Relaxed structures from a DFT study of Y on Si's site in Si3N4 (P63/m)

They can include metastable forms and reference structures, such as a clean host or a free molecule. Learned potentials proposed many of the starting structures, and made any amorphous part.

A periodic cell (N48Si35Y, charge -2, net moment 1 μB), relaxed in DD-RSH-CAM with forces of up to 0.29 eV/Å left:
84
Lattice="3.8028 -6.5866 5.8122 -7.6055 0 5.8122 -3.8028 -6.5866 -5.8122" pbc="T T T"
N -2.796 -8.741 -2.177
N -6.311 -6.447 -2.16
N -2.377 -4.574 -2.175
Si -4.005 -3.962 -2.045
N -1.185 -11.081 -1.154
N -1.488 -6.741 -0.75
Si -3.578 -9.296 -0.724
N -5.153 -8.547 -0.715
N -8.993 -6.82 -0.75
Si -6.204 -5.454 -0.75
Si -1.568 -5.026 -0.729
N -1.383 -1.995 -0.742
N -4.77 -4.493 -0.599
Y -0.482 -10.462 0.729
N -7.584 -8.771 0.699
N -2.712 -8.803 0.728
N 0.052 -8.393 0.744
Si -5.998 -8.094 0.728
Si -8.971 -7.731 0.723
Si -1.392 -7.617 0.735
N -6.208 -6.382 0.74
N -3.814 -2.239 0.74
Si -2.221 -1.571 0.723
N -2.372 -4.574 0.75
Si -3.986 -3.948 0.785
Si -2.466 -12.021 2.152
Si -5.417 -11.673 2.168
N -3.863 -10.989 2.163
Si -3.583 -9.296 2.177
N -5.158 -8.54 2.179
N -8.979 -6.814 2.198
N -1.51 -6.748 2.221
Si -6.21 -5.439 2.19
Si 1.434 -5.403 2.206
Si -9.151 -5.08 2.172
Si -1.56 -5.034 2.207
N -4.792 -4.452 2.207
N -7.56 -4.387 2.226
N 0.033 -4.38 2.191
Si -7.394 -2.676 2.185
Si 0.222 -2.666 2.183
N -1.375 -1.999 2.185
N -1.167 -11.118 2.603
Si -7.803 -10.507 3.511
N -6.215 -11.211 3.617
N -7.589 -8.782 3.636
N -2.799 -8.756 3.63
Si -6.001 -8.103 3.645
Si 1.56 -8.123 3.612
Si -1.387 -7.755 3.63
Si -8.983 -7.746 3.647
N 1.296 -6.435 3.593
N -2.418 -4.598 3.643
Si -3.994 -3.912 3.619
N -6.576 -2.171 3.632
N -3.794 -2.219 3.603
Si -2.213 -1.531 3.64
Si -5.16 -1.168 3.621
N -0.022 -8.823 3.659
N -6.183 -6.377 3.651
N -3.755 -10.978 5.042
N -4.809 -4.363 5.038
Si -5.346 -11.675 5.079
Si -3.589 -9.271 5.08
N -5.154 -8.534 5.091
N -1.431 -6.815 5.09
Si -6.184 -5.394 5.085
Si 1.339 -5.432 5.099
Si -1.609 -5.088 5.087
N -7.576 -4.376 5.104
N -0.06 -4.403 5.077
Si -7.39 -2.659 5.081
N -6.059 -11.294 6.531
N -2.783 -8.781 6.539
Si -5.965 -7.988 6.541
Si -1.378 -7.769 6.535
N 1.375 -6.463 6.53
N -6.025 -6.269 6.533
N -2.448 -4.643 6.522
Si -3.997 -3.894 6.475
N -6.589 -2.148 6.537
N -4.802 -4.358 7.881
N -5.157 -8.536 7.988
N -1.425 -6.814 7.976

A periodic cell (N48Si35Y, charge -3), relaxed in DD-RSH-CAM:
84
Lattice="3.8028 -6.5866 5.8122 -7.6055 0 5.8122 -3.8028 -6.5866 -5.8122" pbc="T T T"
N -6.356 -6.412 -2.155
N -2.373 -4.565 -2.183
N -2.842 -8.723 -2.104
Si -1.434 -7.761 -2.114
Si -4.024 -3.975 -2.102
N -1.146 -11.17 -1.065
N -5.215 -8.476 -0.877
N -1.372 -1.923 -0.763
N -8.96 -6.826 -0.737
N -1.435 -6.696 -0.732
Si -6.201 -5.478 -0.7
Si -1.558 -4.995 -0.728
N -4.77 -4.479 -0.638
Si -3.725 -9.247 -0.46
Y -0.377 -10.318 0.706
N -2.401 -8.859 0.712
N -7.515 -8.786 0.721
Si -5.809 -8.224 0.744
Si -8.898 -7.748 0.745
Si -1.268 -7.578 0.741
N -2.371 -4.541 0.744
N -3.791 -2.192 0.699
Si -2.21 -1.48 0.686
N 0.205 -8.291 0.818
N -6.131 -6.431 0.754
Si -3.98 -3.912 0.757
Si -3.74 -9.241 1.92
N -1.375 -1.926 2.121
Si -2.509 -12.029 2.234
Si -5.405 -11.665 2.166
N -3.851 -10.989 2.157
N -8.942 -6.832 2.227
N -1.483 -6.708 2.213
Si -6.179 -5.473 2.188
Si 1.421 -5.348 2.183
Si -9.126 -5.101 2.18
Si -1.558 -5.004 2.206
N -7.533 -4.404 2.223
N -4.78 -4.435 2.189
N 0.027 -4.331 2.189
Si -7.345 -2.695 2.177
Si 0.227 -2.604 2.236
N -5.249 -8.489 2.37
N -1.118 -11.172 2.482
N -2.821 -8.77 3.547
N 1.273 -6.435 3.533
N -3.809 -2.198 3.541
N -6.212 -11.222 3.629
Si -7.815 -10.519 3.567
N -0.029 -8.833 3.611
Si 1.557 -8.129 3.578
Si -1.436 -7.775 3.589
N -2.416 -4.579 3.644
Si -3.986 -3.886 3.608
N -6.559 -2.168 3.639
Si -2.248 -1.49 3.553
Si -5.162 -1.154 3.618
N -6.201 -6.334 3.697
N -7.635 -8.797 3.79
Si -6.057 -8.062 3.77
Si -3.56 -9.266 5.014
Si 1.291 -5.469 4.991
N -4.798 -4.313 5.038
Si -5.328 -11.682 5.089
N -3.742 -10.984 5.058
N -5.106 -8.497 5.142
N -1.434 -6.821 5.061
Si -6.18 -5.326 5.086
Si -1.597 -5.09 5.084
N -0.046 -4.412 5.076
N -7.578 -4.318 5.117
Si -7.376 -2.606 5.103
N -6.037 -11.298 6.543
N -2.752 -8.801 6.518
Si -1.381 -7.756 6.514
N 1.37 -6.357 6.517
N -5.956 -6.189 6.528
N -2.457 -4.674 6.522
Si -3.981 -3.879 6.495
Si -5.832 -7.902 6.575
N -6.562 -2.121 6.561
N -4.796 -4.328 7.922
N -5.078 -8.503 8.009
N -1.429 -6.809 7.969
